HfSeTe, 2D form; GGA-PBE (remark: doubtful); vacuum work function: 4.74 eV
BiVSe4 (space group P-6m2); r²SCAN (remark: doubtful: it includes the strain energy of another functional's geometry); ΔE$_f$: -0.29 eV/atom
cubic PbCrO$_3$ (space group Pm-3m, No. 221), on the lattice of PbVO3; r²SCAN; average DOS within approximately ±0.2 eV of the Fermi level: 0.504 states/eV per atom; spin polarisation in the vicinity of the Fermi level: 99.95 %; highest spin magnetic moment among all atomic sites: 2.211 μB [experiment: unstrained PbCrO3 (Pm-3m): ordered moment = 1.9 μB (for Cr, neutron diffraction)]
Ni2Si (space group Pnma), +3% uniaxial strain along [100], other dimensions held; r²SCAN; calculated band gap: 0.00 eV [experiment: unstrained Ni2Si (Pnma): band gap = 0 eV (metallic, no gap)]
monoclinic HfGeSiN$_4$ (space group Cm, No. 8); optB88-vdW; average volume per atom: 11.1 Å³ per atom
orthorhombic CrZrO$_3$ (space group Pnma, No. 62); GGA-PBEsol (remark: not the ground state); total magnetic moment per atom: 0.80 μB/atom
monoclinic HfNbTi$_2$O$_8$ (space group C2/m, No. 12); GGA-PBEsol; total magnetic moment per atom: 0.06 μB/atom
Sc5InN6 (space group P4/mmm); vdW-DF-cx; min. optical phonon freq. at Γ (imag. as negative): -105.7 1/cm
tetragonal ZnGeS2 (space group P4/nmm, tetragonal), under 2 GPa; r2SCAN+SOC; average DOS within approximately ±0.2 eV of the Fermi level: 0.227 states/eV per atom
orthorhombic Sn$_3$Hf$_3$N$_8$ (space group Imm2, No. 44); GGA-PBE (remark: doubtful: it includes the strain energy of another functional's geometry); ΔE$_f$: -0.62 eV/atom
tetragonal SrCu$_2$Ge$_2$ (space group I4/mmm, No. 139), on the lattice of LaCu2Ge2; WC; calculated band gap: 0.00 eV
rhombohedral Ag$_2$SeS (space group R-3m, No. 166); PET-OMat-S (machine-learned potential); min. optical phonon freq. at Γ (imag. as negative): -90.56 1/cm
trigonal NbSi$_5$C$_6$ (space group P3m1, No. 156), -1.6% biaxial strain in the (0001) plane; GGA-PBEsol; average volume per atom: 10.7 Å³ per atom
BaFeO3 (space group P63/mmc), +4.5% shear strain between [1-100] and [11-20]; GGA-PBEsol; average nearest-neighbor distance: 2.054 Å; shortest Ba–X distance (X in the first shell): 2.761 Å; maximum first-shell Ba–neighbour separation r$_{max}$: 3.016 Å
PdPb4 (space group Ccce), -1% uniaxial strain along [010]; GGA-PBEsol (remark: doubtful); average DOS within approximately ±0.2 eV of the Fermi level: 0.501 states/eV per atom; E$_{strain}$: 0.274 meV/atom
BaPbHf2O6 (space group Pmm2); GW (G0W0@PBE); calculated min. direct gap: 4.603 eV
rhombohedral AgFeOS (space group R3m, No. 160); GGA-PBE; crystallographic density D$_x$: 6.515 g/cc; average nearest-neighbor distance: 2.246 Å; a: 3.056 Å; unit-cell parameter c: 20.02 Å; average distance from the S site to its 15 nearest neighbors: 2.860 Å
trigonal CdZnTe$_2$ (space group P3m1, No. 156); GGA-PBEsol; average volume per atom: 30.8 Å³ per atom
trigonal cadmium metaarsenate (CdAs$_2$O$_6$) (space group P-31m, No. 162), +2% biaxial strain in the (0001) plane; GGA-PBEsol; low-frequency dielectric constant: 12.0
cubic Lu$_4$PN$_3$ (space group Pm-3m, No. 221); PET-MAD-S 1.6 (machine-learned potential); bulk elastic modulus: 141 GPa
rhombohedral Sc$_3$In$_2$GaN$_6$ (space group R3, No. 146); GGA-PBEsol; average volume per atom: 14.0 Å³ per atom
rhombohedral TiNiSi$_4$ (space group R-3m, No. 166), -0.5% uniaxial strain along [11-20]; GGA-PBE; average DOS within approximately ±0.2 eV of the Fermi level: 0.342 states/eV per atom
rhombohedral Zn$_2$HfSiO$_6$ (space group R3, No. 146); SevenNet-0 (machine-learned potential); ΔE$_f$: -2.36 eV/atom
TaNiAl2 (space group I-4m2), -4.5% uniaxial strain along [001]; GGA-PBE; average DOS within approximately ±0.2 eV of the Fermi level: 0.761 states/eV per atom; average electron speed at the Fermi level: 3.100 10⁵ m/s; E$_{strain}$: 12.30 meV/atom; uniaxial stress σ (positive in tension): -5.463 GPa
wurtzite ZnO (space group P63mc); GGA-PBE; average volume per atom: 12.4 Å³ per atom [experiment: volume = 11.90 Å³/atom (293 K, diffraction)]
cubic beryllium monoxide (BeO) (space group F-43m, No. 216), -1.6% biaxial strain in the (111) plane; Tersoff (force field); average volume per atom: 7.2 Å³ per atom [experiment: unstrained BeO (P63mc): volume = 6.90 Å³/atom (diffraction)]
monoclinic MnSnTa$_2$O$_8$ (space group C2/m, No. 12), spins ferromagnetic; HSE; highest spin magnetic moment among all atomic sites: 4.561 μB
Pb2ZrGeN4 (space group Cm), at 15 GPa; revPBE; calculated band gap: 1.49 eV
TaMoRu3Co3 (space group P4mm, #99); GGA-PBEsol; average volume per atom: 12.8 Å³ per atom
cubic titanium orthosilicate (TiSiO$_4$) (space group F-43m, No. 216); GGA-PBE; average volume per atom: 20.9 Å³ per atom
monoclinic Sc$_5$InAlN$_7$ (space group Cm, No. 8); revPBE (remark: doubtful: it includes the strain energy of another functional's geometry); ΔE$_f$: -1.49 eV/atom
TiAs (space group Fm-3m); SCAN (remark: doubtful: it includes the strain energy of another functional's geometry); ΔE$_f$: -0.91 eV/atom [experiment: TiAs (P63/mmc): formation enthalpy = -149.7 kJ/mol]